Simulation summary

ZrCu2Sn in P63/mmc | PBEsol | compression modulus 132 GPa
Zr3TaC2N2 in R-3m, rhombohedral, ε_biax = -1.5% in the (0001) plane | PET-OMat-S (machine-learned potential) | frequency of the lowest Γ-point optical mode (negative values denote imaginary frequencies) 108.3 cm-1
Sc3TaO in Pm-3m | LDA | Poisson's ratio (Hill) 0.285 | longitudinal acoustic velocity (polycrystalline average) 5.581 km/s | polycrystalline transverse sound velocity 3.062 km/s | Debye temperature Θ_D from the average sound velocity 402.0 K
Au3In in Pmmn, -3% uniaxial strain along [001] | TM | V/N 17.9 Å3/atom [experiment: unstrained Au3In (Pmmn): volume = 17.98 Å³/atom (diffraction)]